Computed values

Al<sub>2</sub>In<sub>4</sub>PN<sub>5</sub> (P3m1)
functional: r2SCAN
remark: without LO-TO splitting
ω<sub>max</sub>(Γ): 728 1/cm

CuPb<sub>2</sub>S<sub>3</sub> (Immm)
functional: LDA
lowest q = 0 optical phonon frequency ν<sub>opt</sub> (minus sign if imaginary): 37.41 1/cm

ZrSSe (Pmn2<sub>1</sub>), same cell size and shape as TiSSe
functional: r2SCAN+rVV10
density of states within about 0.4 eV of the Fermi energy: 0.130 states/eV per atom

CdMgGe<sub>2</sub>As<sub>4</sub> (I-4), [100] axis strained by +2%, remaining dimensions unchanged
functional: HSE06
computed E<sub>g</sub>^dir: 0.877 eV
E<sub>strain</sub>: 2.857 meV atom⁻¹
uniaxial stress (tension positive): 1.816 GPa

CuSi<sub>2</sub>P<sub>3</sub> (Imm2)
functional: HSE06
computed E<sub>g</sub>^dir: 0.314 eV

Ca<sub>2</sub>S<sub>3</sub>O<sub>3</sub> (C2)
functional: BEEF-vdW
electron effective mass m*: 0.62 m0

ω-Ti, +2.4% [1-100] uniaxial strain
functional: AM05
remark: doubtful: the average over energy may be far from the value at the Fermi level itself, and can even change the other way
density of states within about 0.2 eV of the Fermi energy: 1.018 states/eV per atom

InRbAsH (P3m1)
functional: GW (G0W0 from HSE06)
computed E<sub>gap</sub>: 1.79 eV

TlPt<sub>2</sub>Hf<sub>2</sub>Sb (I-42d)
functional: r2SCAN
lowest q = 0 optical phonon frequency ν<sub>opt</sub> (minus sign if imaginary): 76.56 1/cm
average lattice thermal conductivity at room temperature: 7.680 W/m·K
phonon thermal conductivity κ<sub>ph</sub> in the plane normal to c at room temperature: 7.865 W/m·K
κ<sub>ph</sub> ∥ c at room temperature: 7.311 W/m·K
average κ<sub>L</sub> at room temperature (isotopically pure): 7.712 W/m·K

Sr2PdO3 (Immm)
functional: r2SCAN
unit cell dimension a: 3.533 Å
b-axis lattice constant: 4.000 Å
c-axis lattice parameter: 12.80 Å
mass per unit volume: 6.053 g/cm^3
average nearest-neighbour interatomic distance: 2.172 Å
mean interatomic distance between palladium and its 4 nearest neighbouring atoms: 2.025 Å
experiment: a = 3.531 Å (295 K, powder X-ray diffraction, on the paper's own axes), density = 6.06 g/cm³ (X-ray density, X-ray powder diffraction)

Zn<sub>2</sub>Ag<sub>2</sub>Sr (I4/mmm)
functional: PBEsol
enthalpy of formation: -0.19 eV/atom

CdAu<sub>2</sub>SiTe<sub>4</sub> (I-42m)
functional: PET-OMAD-S+D3(BJ) (machine-learned potential)
remark: without LO-TO splitting
ω<sub>max</sub>(Γ): 343 1/cm